Calculated properties

r²SCAN run on K2NaCoN6O12 in #202, neutral O vacancy defect, 44-atom cell finished: calculated largest energy gap near the Fermi level = 1.382 eV, calculated HOMO-LUMO gap = 1.382 eV
HISS+SOC run on Zn7Se6Te in Imm2, neutral Se vacancy (site 1 of 3), 28-atom cell finished: calculated largest energy gap near the Fermi level = 2.282 eV, calculated HOMO-LUMO gap = 2.282 eV
AM05 run on InNbO4 in #13, In-site Pt, 1 in 8 (remark: doubtful) finished: calculated largest energy gap near the Fermi level = 1.256 eV
HSEsol run on epsilon-InSe finished: calculated largest energy gap near the Fermi level = 1.046 eV, calculated HOMO-LUMO gap = 1.046 eV; vs expt.: band gap = 1.31 eV (4 K, near-band-edge photoluminescence peak)
HSE06 run on zinc blende ZnS in #216, Zn-site Re, 1 in 16 finished: calculated largest energy gap near the Fermi level = 1.443 eV, cell spin magnetic moment = 1 μB, largest on-site spin moment = 0.652 μB; vs expt.: undoped ZnS (sphalerite, F-43m): band gap = 3.6 eV
r2SCAN0 run on NaCuZr2F11 in #2, neutral Ar interstitial defect, 30-atom cell (remark: doubtful) finished: calculated largest energy gap near the Fermi level = 6.629 eV
LDA run on B8 MgTe, Mg-site Ge, 1 in 24 finished: calculated largest energy gap near the Fermi level = 1.012 eV, calculated HOMO-LUMO gap = 1.012 eV; vs expt.: undoped MgTe (phase not stated): band gap = 3.49 eV
r²SCAN run on cubic Hf3N4 in I-43d, Cr substituting for Hf, 1 in 12 finished: calculated largest energy gap near the Fermi level = 0.557 eV, calculated HOMO-LUMO gap = 0.112 eV; vs expt.: undoped Hf3N4 (cubic (c-Hf3N4), I-43d): band gap = 1.8 eV
vdW-DF2 run on Ga3Al4N7 in #8, Ga-site Zn (site 1 of 3), 1 in 6 finished: calculated largest energy gap near the Fermi level = 3.035 eV, calculated HOMO-LUMO gap = 0.000 eV
OFR2 run on Tl2ReBr6 in #12, Br-site Te (site 1 of 2), 1 in 24 (remark: not the ground state; doubtful) finished: calculated largest energy gap near the Fermi level = 0.371 eV
PBE0 run on Ga7AlP8 in #6, neutral P vacancy defect (site 4 of 6), 32-atom cell finished: calculated largest energy gap near the Fermi level = 1.104 eV, calculated HOMO-LUMO gap = 1.060 eV, cell spin magnetic moment = 1 μB, largest on-site spin moment = 0.165 μB
HSE06 run on Sr3Lu4O9 in #146 finished: calculated largest energy gap near the Fermi level = 5.069 eV, calculated HOMO-LUMO gap = 5.069 eV